rhombohedral AlLaO3 (#167) by DFT-HSE06 → calculated lowest direct bandgap 5.548 eV [experimental value: band gap = 5.6 eV (single crystal, optical measurement)]
36H-CSi, -2.25% biaxial strain in the (0001) plane, other dimensions held by DFT-HSE06 → calculated lowest direct bandgap 3.927 eV, strain energy 21.97 meV per atom, avg. in-plane stress (+ = tension) -15.96 GPa [experimental value: unstrained CSi (cubic, F-43m): smallest direct gap = 6.0 eV (300 K)]
GaRbTe2 (#40) by DFT-HSE06 → calculated lowest direct bandgap 2.142 eV, directionally averaged hole effective mass (harmonic mean) 0.767 m_0
Ba2BiLi2Sb (#74), -2% biaxial strain in the (001) plane by DFT-HSE06 → calculated lowest direct bandgap 0.626 eV, strain energy 5.394 meV per atom, avg. in-plane stress (+ = tension) -1.287 GPa
anatase O2Ti (#141) by GW (G0W0@PBE) → calculated lowest direct bandgap 3.943 eV [experimental value: smallest direct gap = 3.5 eV (anatase)]
GaAlSe3 (Cmc21), +2.4% biaxial strain in the (010) plane, other dimensions held by HSE06+D3(BJ) → calculated lowest direct bandgap 2.368 eV
C4H6O2 (#14) by PBEsol+D3(BJ) → calculated lowest direct bandgap 3.655 eV
orthorhombic tridymite (O2Si) (#20), +2% uniaxial strain along [100], other dimensions held by HSEsol → calculated lowest direct bandgap 7.340 eV [experimental value: unstrained O2Si (P42/mnm): optical gap = 8.75 eV (single crystal, 290 K, optical absorption threshold)]
S4Se2Sn3, free-standing 2D crystal, +0.75% biaxial strain in its plane by HSE06@PBE → calculated lowest direct bandgap 1.757 eV
CdTe2Zn (#115) by TASK → calculated lowest direct bandgap 2.094 eV
GeSeTe3Zr (#36) by HSE06+D3(BJ) → calculated lowest direct bandgap 1.079 eV
GaInP2 (#156), -4.5% biaxial strain in the (0001) plane by HSE06@PBE → calculated lowest direct bandgap 1.417 eV [experimental value: unstrained GaInP2 (alloy, F-43m): band gap = 1.9 eV (295 K)]
AgIn2LiSe4 (#82), +2% biaxial strain in the (100) plane by PBE0 → calculated lowest direct bandgap 2.317 eV
urea (CH4N2O), at 3 GPa by DFT (LDA) → calculated lowest direct bandgap 4.990 eV [experimental value: CH4N2O (P-421m) at ambient pressure: optical gap = 6.18 eV (optical data)]
Cd2Te7Zn5 (#160), +1% biaxial strain in the (0001) plane, other dimensions held by DFT-HSE06 → calculated lowest direct bandgap 1.735 eV
LaCoO3 (R-3c) by DFT-r2SCAN → calculated lowest direct bandgap 0.573 eV [experimental value: band gap = 0.8 eV (perovskite, approximate value)]
Al3F4S4Sc (#156) by HSE06+D3 → calculated lowest direct bandgap 4.785 eV, arithmetic mean of the Voigt and Reuss shear moduli 12.38 GPa, Hill-averaged Young's modulus 32.01 GPa, C11 75.17 GPa, C12 29.41 GPa, C13 17.26 GPa
C2H6O6 (#14), at 3 GPa by HSE06+D3 → calculated lowest direct bandgap 5.557 eV
Cd2SSe2Sn (#164), on the lattice of Pb2SnSSe2 by DFT-r2SCAN → calculated lowest direct bandgap 0.786 eV
C4S6 (#14), at 3 GPa by r2SCAN+D3(BJ) → calculated lowest direct bandgap 1.408 eV
Bi2Li2O2SSe (#99) by DFT (LDA) → calculated lowest direct bandgap 1.435 eV
CdI2-type S2Si, at 4 GPa by HSE06+D3 → calculated lowest direct bandgap 2.903 eV, directionally averaged hole effective mass (harmonic mean) 0.524 m_0
Ge4SSe4Sn (#160) by DFT-HSE06 → calculated lowest direct bandgap 0.593 eV
AlB4N5 (I-4) by PBE0 → calculated lowest direct bandgap 6.858 eV
As3S4SbTe2 (#8), on the lattice of SbGa3S4Te2 by DFT-HSE06 → calculated lowest direct bandgap 1.105 eV, directionally averaged hole effective mass (harmonic mean) 0.818 m_0
C2H8FN4O4P (Cc), at 4.5 GPa by HSE06+D3(BJ) → calculated lowest direct bandgap 6.506 eV
IS2 (#12) by rev-vdW-DF2 → calculated lowest direct bandgap 0.878 eV
delafossite AgInO2 (R-3m), +3.6% shear strain between [11-20] and [0001] by DFT-HSE06 → calculated lowest direct bandgap 2.518 eV [experimental value: unstrained AgInO2 (3-layer polytype, R-3m): smallest direct gap = 3.0 eV (powder, diffuse reflectance)]
LuNbO6Sr2 (#12) by DFT-HSE06 → calculated lowest direct bandgap 4.861 eV
AlAsSSi (#156), +1% biaxial strain in the (0001) plane by optB88-vdW → calculated lowest direct bandgap 1.935 eV
hexagonal delafossite CuO2Y by DFT-HSE06 → calculated lowest direct bandgap 4.101 eV, directionally averaged hole effective mass (harmonic mean) 2.769 m_0
Ba3O9Y4 (#146), +2.4% biaxial strain in the (0001) plane, other dimensions held by DFT-PBEsol → calculated lowest direct bandgap 3.256 eV [experimental value: unstrained Ba3O9Y4 (R3): band gap = 5.59 eV (powder, diffuse reflectance)]